Computed values

* BN (P-6m2, No. 187), two-dimensional crystal, 1 layer thick: HSE06@PBE theoretical minimum direct energy gap 6.092 eV; vs experiment: BN (hexagonal (layered), P63/mmc): smallest direct gap = 6.42 eV (film, 300 K, photocurrent excitation spectroscopy)
* Cd3SeS2 (Cmc21): DFT-PBEsol theoretical minimum direct energy gap 0.895 eV
* BiSbSe3 (R3m, No. 160), two-dimensional crystal, 2-layer: r2SCAN+rVV10 theoretical minimum direct energy gap 0.562 eV
* HfZrTi2O8 (I-4m2), (100) surface, 3.4 Å film: DFT-PBE theoretical minimum direct energy gap 3.290 eV
* wurtzite CdS (P63mc), (11-20) surface, 8.4 Å film: DFT-PBE theoretical minimum direct energy gap 1.840 eV; vs experiment: bulk CdS (P63mc): band gap = 2.58 eV (at 1.3 K)
* GaAl5N6 (P31m, No. 157), (10-10) surface, 4.7 Å thick film: DFT (LDA) theoretical minimum direct energy gap 1.931 eV
* Na3SbS4 (I-43m), (001) surface, 7.1 Å film: DFT (LDA) theoretical minimum direct energy gap 2.055 eV
* Hf2N2O (C2/c, No. 15): DFT-r2SCAN theoretical minimum direct energy gap 2.559 eV
* NaAsF6 (Fm-3m, No. 225), (001) surface, 4.0 Å thick film: DFT (LDA) theoretical minimum direct energy gap 5.300 eV
* MgZnSSe (P3m1, No. 156), (11-20) surface, 4.0 Å thick film: PBE0@PBE theoretical minimum direct energy gap 4.908 eV
* 1T-SnSe2 (P-3m1, No. 164), two-dimensional crystal, 3-layer: PBEsol+D3 theoretical minimum direct energy gap 0.898 eV; vs experiment: bulk SnSe2 (CdI2 type, P-3m1): smallest direct gap = 1.97 eV (single crystal, 77 K, allowed direct transitions, optical absorption edge)
* CsKH2F4 (I422, No. 97), (100) surface, 14.8 Å thick film: HSE06@PBE (remark: doubtful: the cells may differ in a second way, such as a distortion that only some of them made, so their differences needn't come from the stated change) theoretical minimum direct energy gap 8.546 eV